Crystal  Symmetry  System  Functional  Result  lab value
zinc-blende CuBr  -  -  BLYP  formation energy -0.34 eV per atom  formation enthalpy = -25 kcal/mol (298 K)
Pt₂Er Laves phase  -  -  vdW-DF-cx  lattice constant a 7.568 Å  a = 7.575 Å (diffraction)
Rh₂S₃  Pbcn, No. 60  -  vdW-DF2  theoretical band gap 0.12 eV  band gap = 0.8 eV (300 K, thermal activation)
SnPtHf  F4̄3m, No. 216  -  BEEF-vdW  lattice constant a 6.402 Å  a = 6.31 Å (diffraction)
Os₄CeP₁₂  Im3̄, No. 204  -  vdW-DF-cx  spin moment of Ce 0.00 μB  -
Cu₂Cs₃I₅  Pnma, No. 62  geometry optimized at the r²SCAN+rVV10 level  DD-r²SCANH with spin-orbit coupling  theoretical least direct gap 4.94 eV  band gap = 3.8 eV (single crystal)
LiV3O8  P21/m  -  GGA-PBEsol  highest phonon at Γ with LO-TO splitting 1042 cm⁻¹  -
A15 AuTi₃  -  -  HSEsol  spin moment of Ti 0.46 μB  -
tetragonal TlSe  -  -  optB86b-vdW  longitudinal speed of sound 2.34 km/s; transverse speed of sound 1.29 km/s; Debye temperature 139 K  Debye temperature = 180 K (tetragonal)
rock-salt BaO  Fm3̄m, No. 225  -  GGA-PBE  TO phonon at Γ 71.2 cm⁻¹  zone-centre TO phonon = 132 cm⁻¹ (cubic)
tetragonal WBaO₄  -  geometry: r2SCAN  G0W0 from r²SCAN  theoretical least direct gap 7.45 eV  -
NaInTe₂O₆  Pbca, No. 61  -  revPBE  formation energy -1.18 eV per atom  -
AlB2-type MgB2  P6/mmm  -  HSE06+D3  volume 9.2 Å³ per atom  volume = 9.68 Å³/atom (diffraction)
chalcopyrite GaCuTe₂  -  -  PBE+D3  elastic constant C33 75.8 GPa; elastic constant C44 34.6 GPa; elastic constant C66 35.2 GPa  -
monoclinic CrSrO₄  -  geometry: r2SCAN  an optimally tuned hybrid with spin-orbit coupling  theoretical band gap 5.09 eV  band gap = 2.44 eV
sillenite-type TiBi₁₂O₂₀  -  -  PBE0  lattice constant a 10.235 Å  a = 10.176 Å (γ, bcc sillenite)
alpha-As₂Te₃  -  -  r²SCAN+D4  formation energy 0.00 eV per atom  formation enthalpy = -0.0781 eV/atom (monoclinic, 298.15 K)
β-FeNaO₂  -  -  RPBE  volume 14.4 Å³ per atom  volume = 13.60 Å³/atom (diffraction)
rock-salt EuSe  Fm-3m  -  revPBE  lattice constant a 6.186 Å  a = 6.19 Å (NaCl type, 298 K)
Th3P4-type La₃Se₄  -  -  r²SCAN+D4  lattice constant a 9.071 Å  a = 9.048 Å (Th3P4 type)
B2 ZnTm  -  -  PBE+D3  formation energy -0.35 eV per atom  -
tetragonal spinel Mn₂ZnO₄  -  -  AM05  spin moment of Mn 3.04 μB  -
rhombohedral AlLaO₃  R3̄c, No. 167  -  vdW-DF2  lattice constant a 5.494 Å; lattice constant c 13.400 Å  a = 3.791 Å (perovskite, 298 K, pseudocubic)
tetragonal V₅Si₃  -  -  r²SCAN+rVV10  magnetic moment 0.00 μB per atom  -
spinel ZnCr2S4  Fd-3m  -  MS2  volume 17.8 Å³ per atom  volume = 17.72 Å³/atom (diffraction)
marcasite-type OsP₂  -  -  r²SCAN+D4  volume 14.7 Å³ per atom  volume = 14.64 Å³/atom (diffraction)
filled skutterudite Fe₄LaSb₁₂  -  -  optB86b-vdW  lattice constant a 9.133 Å  a = 9.139 Å (filled skutterudite)
V₄O₇  P1̄, No. 2  -  r²SCAN+rVV10  lattice constant a 5.528 Å; lattice constant b 6.750 Å; lattice constant c 6.952 Å; cell angle α 64.44 degrees; cell angle β 70.34 degrees; cell angle γ 75.22 degrees  a = 5.504 Å (four-circle X-ray diffraction, on the paper's own axes)
Gd₂Ba₃P₄S₁₆  Pbcn, No. 60  -  HSE06+D3  theoretical band gap 3.36 eV  -
delafossite CrPdO₂  -  -  LDA  formation energy -1.57 eV per atom  -
face-centered cubic Ir  -  -  MS2  bulk modulus 401 GPa  bulk modulus = 360 GPa (fcc, powder, 298 K, XRD compression EoS fit)
Cs3Bi2I6Cl3  P-3m1  -  revPBE+D3  formation energy -1.19 eV per atom  -